We ran r2SCAN meta-GGA on Bi2SnNa3 (Cmcm) and found that its net spin moment is 0.00 μ_B/atom. When AgBiP2Se6 (P312) is calculated with G0W0 with spin-orbit coupling, the calculated bandgap is 1.81 eV. As measured, AgBiP2Se6 (R-3) has a band gap of 1.44 eV (single crystal, optical transmission). When scandium monoselenide (P63/mmc) is calculated with DFT (PBEsol), the average volume per atom is 19.7 A^3/atom. Experimentally, ScSe (Fm-3m) has a volume of 20.09 Å³/atom (diffraction). We ran r2SCAN+rVV10 on Zn3TeSe2 (Cc) and found that its incompressibility is 62 GPa. We ran r2SCAN meta-GGA on the (0001) surface of Lu6TcO12 (R-3) and found that its electron work function is 4.82 eV. We ran r2SCAN meta-GGA on copper manganese antimonide (F-43m) and found that its formation energy per atom is -0.13 eV per atom. We ran HSE06 hybrid DFT on B4O3N2 (P21/m) and found that its calculated E_g^dir is 6.33 eV. We ran r2SCAN+rVV10 on Pd3MgO6 (Cmmm) and found that its average volume per atom is 10.9 A^3/atom.